First-principles data

The neutral Se vacancy (site 1 of 3) in ZnCr2O2Se2 [Cm] (supercell of 28 atoms) was studied in r2SCAN+rVV10, where its M_tot per cell equals 26 Bohr magnetons and its highest spin moment of any atom equals 2.969 Bohr magnetons.

Within revPBE+D3(BJ), MgZnO2 [Pmc21] is found to have a calculated VBM–CBM gap of 2.18 eV. In experiments on MgZnO2 (alloy, P63mc), the band gap is 4.5 eV (film).

Within DFT (r2SCAN), GaAl2As2P [P3m1] is found to have a unit cell dimension a of 3.966 Å and a lattice constant c of 9.706 Å.

Within SCAN, the Sc3AlN4 (11-20) surface [R-3m] (7.8 Å thick) is found to have a CBM depth below vacuum of 2.93 eV.

Within MACE-MPA-0 (machine-learned potential), Ta2O5 [Pbam] (remark: doubtful: it relaxed to a cell whose proportions differ from the given one's by over 8%) is found to have a G_Hill of 28.42 GPa and a modulus of elasticity (Hill average) of 69.38 GPa. As measured, Ta2O5 (phase not stated) has a shear modulus of 58 GPa (effective C44 of textured sputtered film, surface acoustic waves) and a Young's modulus of 117 GPa (solid (dense) thin film).

Within PET-MAD-S 1.6+D3(BJ) (machine-learned potential), the (11-20) surface of InGa2AlSb4 [P3m1] (11.0 Å film) is found to have a surface energy per unit area of 0.61 J m⁻².

Within PW91, HfTa2C3 [P2/m] is found to have a DOS within ~0.4 eV of EF of 0.284 states/eV per atom.

Within hybrid DFT (HSE06), Ba2ZrTiO6 [P4mm] is found to have a calculated VBM–CBM gap of 3.91 eV. Measurements on Ba2ZrTiO6 (alloy, Pm-3m) find a band gap of 3.3 eV (diffuse reflectance).